When LuBiSe3 [Pnma] is calculated with r2SCAN+rVV10, the net spin moment is 0.00 μB per atom.

We ran HSE06 under pressure (with r2SCAN's cells and pressures) on LiAgAs2S4 [P1] and found that its dE_g/d(ln V) (HSE06) is 3.46 eV and its dE_g/d ln V of the lowest direct gap (HSE06) is 3.43 eV.

We ran r2SCAN meta-GGA on LuPdGe2 [Immm] and found that its volume is 18.7 Å3/atom.

We ran r2SCAN meta-GGA on MnCoBe4 [F-43m] and found that its K_0 is 150 GPa.

We ran a learned potential, on a structure that the potential relaxed and DFT didn't on CeV2O7 [I4/mmm] and found that its volume of the MLFF-optimized structure without DFT optimization is 11.27 Å3/atom, its E_f (MLIP energy and geometry, not DFT-relaxed) is -2.699 eV per atom and its machine-learned force field energy above the hull of competing phases (MLFF-optimised geometry, not optimised by DFT) is 76 meV/atom.

When U3P3S [C2] is calculated with r2SCAN meta-GGA, the maximum on-site magnetic moment is 2.14 Bohr magnetons, the net magnetization is 0.56 T, the unsigned degree of spin polarisation at E_F is 100 % and the magnetic energy difference ΔE = E_other − E_FM (lowest-energy other order) is 66 meV per magnetic atom.

We ran optB88-vdW on As2Se2S [Cmc2_1] and found that its calculated E_g^dir is 1.62 eV.

When RbSi3As3 [C2/m] (NSP calculation) is calculated with r2SCAN meta-GGA, the calculated E_g^dir is 1.57 eV.

When Al2HfS4 [P-3m1] is calculated with an optimally tuned hybrid with spin-orbit coupling, the calculated bandgap energy is 1.88 eV.

We ran GGA-PBE on Mo2Al3Si [C2] and found that its volume is 14.9 Å3/atom.

We ran r2SCAN+U on FeVO4 [F-43m] and found that its enthalpy of formation is -2.01 eV per atom. In experiments on FeVO4 (P-1), the formation enthalpy is -277.72 kcal/mol, or -2.0072 eV/atom (298 K).

When HgIF [P-6m2] is calculated with HSE06 hybrid DFT, the calculated bandgap energy is 0.00 eV.

We ran HSE06 hybrid DFT on α-RbYW2O8 and found that its net spin moment is 0.00 μB per atom.

We ran r2SCAN meta-GGA on Gd2Re3Ru [P6_3/mmc] and found that its maximum on-site magnetic moment is 7.11 Bohr magnetons, its net magnetization is 1.43 T, its unsigned degree of spin polarisation at E_F is 21 % and its magnetic energy difference ΔE = E_other − E_FM (lowest-energy other order) is 23 meV per magnetic atom.

We ran r2SCAN+rVV10 on BaFe2Te4 [I4/m] and found that its enthalpy of formation is -0.64 eV per atom.

When CsNbF6 [P6_3mc] is calculated with GGA-PBE, the net spin moment is 0.00 μB per atom.

We ran r2SCAN+rVV10 on TlAuS2 [P2/c] and found that its enthalpy of formation is -0.18 eV per atom.

We ran GGA-PBE on SnNb2O6 [C2/c] and found that its calculated E_g^dir is 2.00 eV.

We ran r2SCAN+rVV10 on KBi2O3Cl [P6mm] and found that its net spin moment is 0.00 μB per atom.

We ran r2SCAN+U on FeAsO4 [I41md] and found that its volume is 9.9 Å3/atom. When FeAsO4 (P21/c) is measured, the volume is 12.36 Å³/atom (diffraction).

When CsMo2F7 [P4/mmm] is calculated with r2SCAN+U, the enthalpy of formation is -2.86 eV per atom.

We ran r2SCAN meta-GGA on Fe7CdN2 [P4/mmm] and found that its calculated bandgap energy is 0.00 eV.

We ran r2SCAN meta-GGA on Cs3Ag(CN)2 [P-3m1] and found that its net spin moment is 0.00 μB per atom.

We ran r2SCAN+rVV10 on LuAcS3 [Pnma] and found that its mass per unit volume is 7.00 g/cc, its signed distance to the hull of all other phases (positive above) is 19 meV/atom and its cohesive energy is 6.01 eV per atom.